r²SCAN+rVV10 gives LaRh6Sn4 in P-6m2 an enthalpy of formation of -0.61 eV atom⁻¹. r²SCAN gives Co3PdPtNi3 in Fmmm an enthalpy of formation of -0.05 eV atom⁻¹. r²SCAN gives monoclinic Pd4CuIn in C2/m an enthalpy of formation of -0.33 eV atom⁻¹. rMS-RPBEl predicts that cubic TiTaWAl in F-43m (remark: doubtful: it includes the strain energy of another functional's geometry) has an enthalpy of formation of -0.17 eV atom⁻¹. GGA-PBEsol gives BaMg2O3 in Immm an enthalpy of formation of -2.67 eV atom⁻¹. GGA-PBEsol predicts that YBiV2O8 in I-4m2 has an enthalpy of formation of -2.55 eV atom⁻¹. HSE predicts that monoclinic Ag2Au6InSb in C2 has an enthalpy of formation of -0.06 eV atom⁻¹. GGA-PBEsol gives orthorhombic MgV5Ru6 in Immm an enthalpy of formation of -0.25 eV atom⁻¹. r²SCAN predicts that hexagonal ZrNi6Si4 in P-6m2 has an enthalpy of formation of -0.67 eV atom⁻¹. r²SCAN gives monoclinic Sr4PSbCl2 in P2/m an enthalpy of formation of -1.85 eV atom⁻¹. r²SCAN+rVV10 predicts that tetragonal NiGe in P4/nmm has an enthalpy of formation of -0.17 eV atom⁻¹. In experiments on PtTe2 (P-3m1), the formation enthalpy is -81 kJ/mol (powder, 298.15 K, calorimetry). SG4 predicts that hexagonal PtTe2 in P6_3mc (remark: doubtful: it includes the strain energy of another functional's geometry) has an enthalpy of formation of -0.38 eV atom⁻¹.